[DFT (r2SCAN)] Na2SiP2 (Ibam): ρ = 2.077 g cm⁻³, mean NN distance = 2.510 Å, unit-cell edge length a = 6.357 Å, b-axis length = 11.43 Å, cell parameter along the c axis = 5.986 Å, mean Na-site bond distance (CN = 10) = 3.210 Å
[r2SCAN0] Ag2CrInO4 (C2/m, no. 12) (remark: not the ground state): calculated bandgap energy = 3.2 eV
[WC] CaGa2O4 (Fd-3m): enthalpy of formation = -2.2 eV atom⁻¹
[DFT (r2SCAN)] In2Ga3As3Bi2 (R3m, no. 160), using the In2Ga3As3Sb2 cell parameters: mean NN distance = 2.547 Å, mean Bi-site bond distance (CN = 4) = 2.732 Å
[DFT (r2SCAN)] Ti3Pt2Si (P4/mmm, no. 123), using the Ti3Pt2Ga cell parameters: mean NN distance = 2.751 Å, mean Si-site bond distance (CN = 12) = 2.754 Å
[r2SCAN+D3(BJ)-ATM] Ca4Ta2O9 (P63/m): cell volume per atom = 14 Å³/atom
[DFT-PBEsol] Heusler Co2FeIn: cell volume per atom = 13 Å³/atom [experimental value: volume = 11.67 Å³/atom (diffraction)]
[DFT (r2SCAN)] Co2RhNi3Mg6 (Immm, no. 71): cell volume per atom = 14 Å³/atom
[MACE-MPA-0 (machine-learned potential)] HfZrRh4 (F-43m, no. 216) (remark: without LO-TO splitting): highest-frequency Γ mode without LO–TO splitting = 313 cm⁻¹
[DFT-PBEsol] hafnium nickel stannide (P63/mmc, no. 194): DOS near EF (about ±0.2 eV) = 0.818 states/eV per atom, isotropically averaged Drude plasma energy = 4.666 eV, ab-plane unscreened plasma frequency = 2.979 eV, Drude ħω_p (c-axis component) = 6.896 eV, ρ0λ averaged over transport directions = 9.629 10⁻¹⁶ Ω m², ab-plane ρ × λ = 26.59 10⁻¹⁶ Ω m²
[DFT-PBEsol] Y4Zr3ScP4 (C2/m): bulk modulus B0 = 104 GPa
[hybrid DFT (HSE06)] MgLaMn2Al (F222, no. 22): calculated bandgap energy = 0.0 eV
[DFT-PBEsol] KAgZrF6 (P312, no. 149) (remark: without LO-TO splitting): highest-frequency Γ mode without LO–TO splitting = 556 cm⁻¹
[PBE0] ilmenite-type sodium metaniobate, biaxial ε∥ = +1%, (0001) plane: calculated bandgap energy = 6.4 eV [experimental value: unstrained NaNbO3 (perovskite, Pbcm): band gap = 3.3 eV]
[rev-vdW-DF2] Ga2TeS (R3m, no. 160): enthalpy of formation = -0.5 eV atom⁻¹
[r2SCAN+D3(BJ)] ZrGeS3Se (Cmc21, no. 36): direction-averaged hole mass mh (harmonic mean) = 0.523 m_e
[BLYP] BaCu2HfSe4 (I222, no. 23): me* = 0.56 m_e
[DFT-PBEsol] Ba2La2InGa3Al4 (I4mm, no. 107): enthalpy of formation = -0.4 eV atom⁻¹
[HISS+SOC] Pt2B (P63/mmc, no. 194), biaxial ε∥ = +2.25%, (0001) plane: DOS near EF (about ±0.2 eV) = 0.427 states/eV per atom, mean in-plane stress σ∥ (positive = tensile) = 7.737 GPa
[DFT (r2SCAN)] Sc2InN3 (P-3m1), +1% uniaxial strain along [0001], other dimensions held: mean NN distance = 2.273 Å, shortest bond length from In to its first coordination sphere = 2.327 Å, largest In–ligand distance in the first coordination shell = 2.327 Å
[DFT (r2SCAN)] HfSnO4 (Cmmm, no. 65), biaxial ε∥ = -4.5%, (001) plane: cell volume per atom = 12 Å³/atom
[evGW0@r2SCAN] Na3PSe4 (Pmn21): calculated bandgap energy = 4.0 eV
[DFT-PBEsol] SnZnSeTe (Pm, no. 6): bulk modulus B0 = 22 GPa
[PET-OMAD-S (machine-learned potential)] CdZn2SeTe2 (I-4m2, no. 119): c44 = 29.11 GPa, Poisson's ratio (Hill) = 0.314, vL (polycrystal) = 3.660 km/s, transverse sound velocity vt of the polycrystalline aggregate = 1.907 km/s, Debye characteristic temperature from elastic data = 209.3 K
[hybrid DFT (HSE06)] Y2Ag (I4/mcm, no. 140): bulk modulus B0 = 52 GPa
[DFT (r2SCAN)] AlHfPtPd (F-43m, no. 216): ρ = 12.87 g cm⁻³, mean NN distance = 2.770 Å, unit-cell edge length a = 6.397 Å, mean Al-site bond distance (CN = 8) = 2.770 Å
[rMS-RPBEl] Rb2AgIrCl6 (I4/m, no. 87): enthalpy of formation = -1.0 eV atom⁻¹
[hybrid DFT (HSE06)] strontium hafnium selenide (P-1, no. 2): ρ = 5.832 g cm⁻³, mean NN distance = 2.754 Å, unit-cell edge length a = 6.536 Å, b-axis length = 7.076 Å, cell parameter along the c axis = 7.184 Å, mean Sr-site bond distance (CN = 9) = 3.487 Å
[DFT-PBEsol] La2GaSe (R-3m, no. 166): frequency of the lowest Γ-point optical mode (negative values denote imaginary frequencies) = 97.47 cm⁻¹, phonon contribution to the basal-plane electrical resistivity at 300 K = 63.49 μΩ cm, phonon-limited electrical resistivity ρc at 300 K = 115.5 μΩ cm, electron-phonon coupling strength λ = 0.490, mean free path of electrons at 300 K = 3.395 nm
[DFT (r2SCAN)] BaIr2P2 (I4/mmm, no. 139), using the BaIr2As2 cell parameters: c-axis resistivity–mean free path product = 17.18 10⁻¹⁶ Ω m²
[DFT-PBEsol] V3Mo3Ni2 (R32, no. 155): ρ = 8.786 g cm⁻³, mean NN distance = 2.415 Å, unit-cell edge length a = 6.686 Å, cell parameter along the c axis = 8.174 Å, mean V–neighbor distance (14 nearest neighbors) = 2.740 Å, mean Mo–neighbor distance (14 nearest neighbors) = 2.751 Å
[DFT (r2SCAN)] MgYAuGa (F-43m, no. 216), -1% [110] uniaxial strain (remark: without LO-TO splitting): highest-frequency Γ mode without LO–TO splitting = 219 cm⁻¹